Q: What does LDA give for MnTe [#194]?
A: The a-axis length is 3.957 angstrom, the cell length c is 5.095 angstrom, the density is 8.775 g/cm3, the mean NN distance is 2.581 angstrom, the shortest Mn nearest-neighbour distance is 2.547 angstrom and the distance from manganese to the furthest atom in its first coordination sphere is 2.616 angstrom.
In the lab, MnTe (hexagonal, P63/mmc) shows a density of 6 g/cm³ (298 K).

Task: estimate the rigid-ion Morse (force field) result for ScAlO3 [#155] (R32 order with 88% unlike pairs).
Answer: B0 237 GPa
Measurements on ScAlO3 (Pnma) find a bulk modulus of 218 GPa (isothermal equation of state from diffraction to 5.2 GPa).